Simulation summary

| formula | symmetry | experiment | method | atomic volume [Å³/atom] |
|---|---|---|---|---|
| KBiSe2 | R-3m, #166 | volume = 30.22 Å³/atom (298 K, diffraction) | B3LYP | 32.0 |
| antifluorite Rb2S | Fm-3m | volume = 37.31 Å³/atom (diffraction) | AM05 | 39.0 |
| parawollastonite-type cadmium metasilicate | - | volume = 12.62 Å³/atom (293 K, diffraction) | RPBE | 13.8 |
| carbon (C) | Fd-3m, #227 | volume = 5.67 Å³/atom (323 K, diffraction) | revPBE+D3 | 5.6 |